Computed values

Ag₂Pt (space group No. 164) / PBEsol / atomic volume: 15.8 Å³/atom
chalcopyrite ZnSiAs₂ / PET-OMAD-S+D3(BJ) (machine-learned potential) / atomic volume: 20.7 Å³/atom
TiS (space group No. 194) / N12 / atomic volume: 13.9 Å³/atom; vs measured: volume 15.18 Å³/atom (diffraction)
Nb₂Ru₄TiAl (space group No. 123), superlattice, 1/1 stacking / PET-OMat-S (machine-learned potential) / atomic volume: 15.2 Å³/atom
Na₂ZnFeF₆ (space group No. 38), superlattice, 2/2 stacking / PBEsol / atomic volume: 11.5 Å³/atom
RbGaAsH (space group P63mc) / r2SCAN / atomic volume: 23.1 Å³/atom
AgLaPd2Al2 (space group P-3m1) / HSE06 / atomic volume: 19.5 Å³/atom
SrYO₂I (space group No. 107) / PBEsol / atomic volume: 21.9 Å³/atom
CrRu₂Zn₂ (space group No. 139) / MACE-MPA-0 (machine-learned potential) / atomic volume: 13.6 Å³/atom
Ti₂GaC (space group No. 160) / r2SCAN / atomic volume: 13.6 Å³/atom
NiHgGa (space group P42/mmc) / WC / atomic volume: 17.0 Å³/atom
VMoC₂ (space group No. 156), superlattice, 2/2 stacking / PET-OMat-S (machine-learned potential) / atomic volume: 9.9 Å³/atom